DFT results

When trigonal LuAgZnP2 (space group P3m1) is calculated with GW (G0W0@PBE) (remark: doubtful), the theoretical E_g (direct) is 1.103 eV. We ran B3PW91 on tetragonal GeS2 (space group P42/nmc) and found that its theoretical E_g (direct) is 2.670 eV. When γ-GaSe (space group R3m) (+1% biaxial strain parallel to (0001)) is calculated with PBE0@PBE (remark: doubtful: the step to a band edge, which was taken from another method's bands, may not hold here), the theoretical E_g (direct) is 1.590 eV. When unstrained GaSe (R3m) is measured, the band gap is 2.0 eV. When monoclinic Mg2GeO2Se2 (space group Cm) (uniaxial strain ∥ [010]: -4.5%) is calculated with GGA-PBEsol, the theoretical E_g (direct) is 0.505 eV. We ran HSE06@PBE on K5AgS3 (space group P-62m) (+1.5% biaxial strain in the (0001) plane) and found that its theoretical E_g (direct) is 2.094 eV. We ran GGA-PBE on tetragonal CdAlInTe4 (space group I-4) (P = 2 GPa) and found that its theoretical E_g (direct) is 1.107 eV. When β-SiC (uniaxial strain ∥ [001]: -1.5%) is calculated with GGA-PBE, the theoretical E_g (direct) is 4.510 eV. Measurements on unstrained SiC (3C, F-43m) find a smallest direct gap of 6.0 eV (298 K). We ran PBE0 on rhombohedral ordered Mg0.5Zn0.5O (space group R-3m) (+3% strain along [11-20], no Poisson relaxation) and found that its theoretical E_g (direct) is 4.605 eV. When Mg0.5Zn0.5O (alloy, P63mc) is measured, the band gap is 4.5 eV (film). We ran GGA-PBE on trigonal AlBNP (space group P3m1) (-1% biaxial strain parallel to (0001)) and found that its theoretical E_g (direct) is 1.322 eV. We ran mBJ on monoclinic ordered Ge0.5Si2.5N4 (space group Pm) and found that its theoretical E_g (direct) is 5.600 eV. When CaSrSn2O6 (space group P4/mmm) is calculated with PBE0@PBE, the theoretical E_g (direct) is 4.103 eV. We ran HSE on Sn3SiO8 (space group Cmmm) and found that its theoretical E_g (direct) is 2.839 eV. When orthorhombic ordered Ge1.5Si1.5N4 (space group Imm2) (under biaxial strain of +2% in the (001) plane, other dimensions fixed) is calculated with HSE06@PBE, the theoretical E_g (direct) is 3.100 eV. When tetragonal ScTaO4 (space group P-4m2) is calculated with PBE0, the theoretical E_g (direct) is 5.169 eV. When CdZnSeTe (space group R3m) (+1.6% biaxial strain in the (0001) plane, other dimensions held) is calculated with HSE06@PBE, the theoretical E_g (direct) is 1.295 eV. We ran HSE06@PBE on rhombohedral AlInO3 (space group R3c) (P = 5 GPa) and found that its theoretical E_g (direct) is 3.928 eV.